DFT results

- RhCo2Pt, (100) film, about 7 Å thick, with Al for the outermost Co: HISS (remark: doubtful) electron work function 4.78 eV
- V3Mo2Rh (P4/mmm), (101) surface, 5.7 Å film: hybrid DFT (HSE06) electron work function 3.69 eV
- Zr3C2N, (10-10) film, about 8 Å thick ({211} on the underlying cubic axes), with Si for the outermost C: DFT (r2SCAN) electron work function 4.38 eV
- ZnAl3, (110) film, about 8 Å thick ({100} on the underlying cubic axes): DFT (LDA) electron work function 4.57 eV
- Ba2N (R-3m), (10-11) surface, 10.1 Å film: DFT (PBEsol) electron work function 2.07 eV
- Sc2Pd3Al(10-10) slab (P-3m1, no. 164), 7.8 Å film: HSEsol electron work function 3.83 eV
- BaAg2BiAs(100) slab (P4/nmm, no. 129), 9.4 Å film: TM electron work function 3.67 eV
- Sc3Ir2Cu(110) slab (P4/mmm, no. 123), 8.9 Å film: DFT (r2SCAN) electron work function 3.90 eV
- HfIrAl2(010) slab (Cmcm, no. 63), 4.8 Å film: rev-vdW-DF2 electron work function 4.42 eV
- TaCu2Al (P4mm), (110) surface, 6.0 Å film: DFT (PBEsol) electron work function 4.38 eV
- Pd6CuZn2(100) slab (Fmmm, no. 69), 6.0 Å film: DFT (r2SCAN) electron work function 4.95 eV
- Sc4AuGa3(110) slab (P4/mmm, no. 123), 7.1 Å film: DFT (PBEsol) electron work function 3.98 eV
- Pt(110) slab (I4/mmm, no. 139), 21.3 Å film: DFT (LDA) electron work function 5.96 eV [experiment: Pt (Fm-3m): work function = 5.4 eV ((110) face)]
- IrNi2Sb6(10-11) slab (P-31m, no. 162), 11.3 Å film: hybrid DFT (HSE06) electron work function 4.75 eV
- V2S3(11-20) slab (R-3c, no. 167), 8.4 Å film: DFT (PBEsol) electron work function 5.06 eV
- Ta2Cr (I4/mmm), (001) surface, 9.7 Å film: hybrid DFT (HSE06) electron work function 4.21 eV